{"compound": "Cs2SrZnBr6", "space_group": "Fm-3m", "method": "MS0", "calculated smallest direct gap [eV]": 3.597}
{"compound": "AgLaOS", "space_group": "P4/nmm", "method": "evGW@r2SCAN", "calculated smallest direct gap [eV]": 2.741}
{"compound": "Mg3PCl3", "space_group": "Pm-3m", "method": "SCAN0", "calculated smallest direct gap [eV]": 4.360}
{"compound": "B2NP", "space_group": "R3m", "system": "+1.5% (10-10) biaxial strain", "method": "QSGW", "calculated smallest direct gap [eV]": 2.432}
{"compound": "BrCs2IO8", "space_group": "I-4m2", "system": "(001) biaxial strain, ε_∥ = +1.5%, ε_⊥ = 0", "method": "hybrid DFT (HSE06)", "calculated smallest direct gap [eV]": 4.641}
{"compound": "Mg7S2Se3Te2", "space_group": "R3m", "system": "+2% (0001) biaxial strain", "method": "vdW-DF-cx", "calculated smallest direct gap [eV]": 1.482}
{"compound": "C4Si3Zr", "space_group": "P-4m2", "method": "DFT-PBEsol", "calculated smallest direct gap [eV]": 0.767}
{"compound": "Cd4MgO5", "space_group": "I-4", "system": "-1.5% strain applied along the [001] axis", "method": "DFT (r2SCAN)", "calculated smallest direct gap [eV]": 0.696}
{"compound": "Mg2O5Zn3", "space_group": "I-4m2", "method": "r2SCAN0", "calculated smallest direct gap [eV]": 4.171, "experiment": "Zn0.6Mg0.4O (alloy, wurtzite, P63mc): optical gap = 4.35 eV (film, 298 K, approximate, excitonic absorption edge, barrier layers, optical transmittance)"}
{"compound": "Sn2F3I", "space_group": "Cmcm", "method": "hybrid DFT (HSE06)", "calculated smallest direct gap [eV]": 3.450}
{"compound": "Sr4SbPBr2", "space_group": "I-4m2", "system": "at 1 GPa", "method": "hybrid DFT (HSE06)", "calculated smallest direct gap [eV]": 1.822}
{"compound": "Na2O4Te", "space_group": "I4/mmm", "method": "hybrid DFT (HSE06)", "calculated smallest direct gap [eV]": 3.908}
{"compound": "PdTl2F6", "space_group": "Fm-3m", "system": "-0.75% uniaxial strain along [110]", "method": "hybrid DFT (HSE06)", "calculated smallest direct gap [eV]": 3.054}
{"compound": "CSi", "space_group": "Imm2", "method": "hybrid DFT (HSE06)", "calculated smallest direct gap [eV]": 2.591, "experiment": "CSi (3C, F-43m): smallest direct gap = 6.0 eV (298 K)"}
{"compound": "KNaS", "space_group": "P63/mmc", "method": "HSE03", "calculated smallest direct gap [eV]": 3.066}
{"compound": "S2Sn", "space_group": "Pnnm", "method": "r2SCAN50", "calculated smallest direct gap [eV]": 2.792, "experiment": "S2Sn (CdI2 type, P-3m1): smallest direct gap = 2.88 eV (single crystal, forbidden direct transitions, optical absorption)"}
{"compound": "1T-HfS2", "space_group": "P-3m1", "system": "sheared by +1.5% between the [1-100] and [11-20] axes", "method": "HSE06+D3(BJ)", "calculated smallest direct gap [eV]": 2.792}
{"compound": "Cs2I4Se", "space_group": "I4/mmm", "system": "-1.2% (001) biaxial strain", "method": "DD-RSH-CAM", "calculated smallest direct gap [eV]": 3.577}
{"compound": "Hg4MgSe2Te3", "space_group": "R3m", "method": "HISS", "calculated smallest direct gap [eV]": 0.186}
{"compound": "cubic perovskite CsMgCl3", "space_group": "Pm-3m", "system": "at 1 GPa", "method": "TASK", "calculated smallest direct gap [eV]": 7.362, "experiment": "CsMgCl3 (P63/mmc) at ambient pressure: band gap = 8.5 eV"}
{"compound": "InO2Tl", "space_group": "R-3m", "method": "DFT-PBEsol", "calculated smallest direct gap [eV]": 0.833}
{"compound": "CaF6Ti", "space_group": "Fm-3m", "method": "PBE0-1/3", "calculated smallest direct gap [eV]": 8.886}
{"compound": "BrH4ILi2O2", "space_group": "Pmm2", "system": "+0.5% strain applied along the [001] axis", "method": "hybrid DFT (HSE06)", "calculated smallest direct gap [eV]": 4.908}
{"compound": "MgCN2", "space_group": "R-3m", "system": "+0.75% shear strain between [11-20] and [1-100]", "method": "DFT (r2SCAN)", "calculated smallest direct gap [eV]": 5.184}
{"compound": "BiSeBr", "space_group": "P21/m", "method": "B3LYP", "calculated smallest direct gap [eV]": 2.671, "experiment": "BiSeBr (Pnma): smallest direct gap = 1.54 eV (film, room-temperature photoluminescence peak)"}
{"compound": "Mo2S2SeTe", "space_group": "Cm", "system": "+2% (100) biaxial strain", "method": "HSEsol", "calculated smallest direct gap [eV]": 1.503}
{"compound": "LiTcCl6", "space_group": "C2/m", "method": "hybrid DFT (HSE06)", "remark": "doubtful", "calculated smallest direct gap [eV]": 0.802}
{"compound": "1T-HfSe2", "space_group": "P-3m1", "system": "-0.5% strain applied along the [11-20] axis", "method": "HSE06+D3(BJ)", "calculated smallest direct gap [eV]": 2.187, "experiment": "unstrained HfSe2 (1T, P-3m1): smallest direct gap = 2.02 eV (reflectivity)"}
{"compound": "HfS6Sn2", "space_group": "R-3", "system": "2 GPa", "method": "MN15-L", "calculated smallest direct gap [eV]": 1.621}
{"compound": "Pb2SSe4TeZn4", "space_group": "Cm", "method": "r2SCANh", "calculated smallest direct gap [eV]": 2.242}
{"compound": "Rb3LaCl6", "space_group": "R-3", "method": "hybrid DFT (HSE06)", "calculated smallest direct gap [eV]": 6.600}
{"compound": "La2CN2O2", "space_group": "P-3m1", "method": "DD-PBE0", "calculated smallest direct gap [eV]": 5.841}